Computed values

1. In2GaAlP4 in R3m: DFT-r2SCAN lattice parameter a 4.017 Å, lattice constant c 39.50 Å, crystallographic density D_x 4.062 g/cc, mean nearest-neighbour (NN) spacing 2.411 Å
2. BaAg2SnS2Se2 in C2, -1% biaxial strain in the (001) plane: DFT-HSE06 lattice parameter a 10.78 Å, unit-cell edge length b 7.365 Å, lattice constant c 7.017 Å, crystallographic density D_x 5.349 g/cc, mean nearest-neighbour (NN) spacing 2.568 Å, shortest Ag–neighbor distance in the first coordination shell 2.472 Å
3. HgGa4Sb4Te in R3m, -2% uniaxial strain along [11-20]: DFT-r2SCAN lattice parameter a 4.377 Å, lattice constant c 54.42 Å, crystallographic density D_x 6.118 g/cc, mean nearest-neighbour (NN) spacing 2.655 Å, shortest Ga–neighbor distance in the first coordination shell 2.631 Å, maximum first-shell bond length around gallium 2.671 Å
4. silver tetrachloroaurate in C2/c, +2% biaxial strain in the (001) plane: r²SCAN+D3(BJ) lattice parameter a 12.67 Å, unit-cell edge length b 4.149 Å, lattice constant c 12.90 Å, crystallographic density D_x 5.023 g/cc, mean nearest-neighbour (NN) spacing 2.372 Å, shortest Au–neighbor distance in the first coordination shell 2.306 Å [experimental value: AgAuCl4 (C2/c): b = 4.101 Å (on the paper's own axes)]
5. Li4CdN2 in R-3m: DFT-r2SCAN lattice parameter a 3.599 Å, lattice constant c 20.49 Å, crystallographic density D_x 3.645 g/cc, mean nearest-neighbour (NN) spacing 2.047 Å
6. In2AlAsSb2 in I-4m2, +1.5% biaxial strain in the (001) plane: DFT-r2SCAN lattice parameter a 4.509 Å, lattice constant c 18.55 Å, crystallographic density D_x 5.065 g/cc, mean nearest-neighbour (NN) spacing 2.693 Å, shortest As–neighbor distance in the first coordination shell 2.688 Å, maximum first-shell bond length around arsenic 2.688 Å
7. beta-Sn in I41/amd, +3% uniaxial strain along [110]: DFT-r2SCAN lattice parameter a 5.930 Å, lattice constant c 3.177 Å, crystallographic density D_x 7.064 g/cc, mean nearest-neighbour (NN) spacing 3.069 Å, shortest Sn–neighbor distance in the first coordination shell 3.069 Å, maximum first-shell bond length around tin 3.177 Å [experimental value: unstrained Sn (β, I41/amd): a = 5.83, c = 3.18 Å; unstrained Sn (β, tetragonal, I41/amd): density 7.265 g/cm³ (293 K)]
8. ordered MgSe0.5Te0.5 in I-42d, at 4.5 GPa: DFT-r2SCAN lattice parameter a 6.027 Å, lattice constant c 12.00 Å, crystallographic density D_x 3.887 g/cc, mean nearest-neighbour (NN) spacing 2.561 Å, shortest Mg–neighbor distance in the first coordination shell 2.512 Å, maximum first-shell bond length around magnesium 2.708 Å
9. InGaPAs in R3m: DFT-r2SCAN lattice parameter a 4.087 Å, lattice constant c 40.25 Å, crystallographic density D_x 4.969 g/cc, mean nearest-neighbour (NN) spacing 2.454 Å
10. Zr6Ti4CuAg in I4/mmm: DFT-r2SCAN lattice parameter a 4.395 Å, lattice constant c 24.60 Å, crystallographic density D_x 6.362 g/cc, mean nearest-neighbour (NN) spacing 2.986 Å
11. elemental fluorine in Cmce, at 2 GPa: HSE06+D3 lattice parameter a 4.859 Å, lattice constant c 6.482 Å, crystallographic density D_x 2.416 g/cc, mean nearest-neighbour (NN) spacing 1.388 Å, shortest F–neighbor distance in the first coordination shell 1.388 Å, maximum first-shell bond length around fluorine 1.388 Å [experimental value: F2 (solid) at ambient pressure: density 1.9 g/cm³]
12. TaWMo4 in Cmmm: DFT-r2SCAN lattice parameter a 4.487 Å, unit-cell edge length b 9.541 Å, lattice constant c 4.486 Å, crystallographic density D_x 12.94 g/cc, mean nearest-neighbour (NN) spacing 2.738 Å, shortest Mo–neighbor distance in the first coordination shell 2.726 Å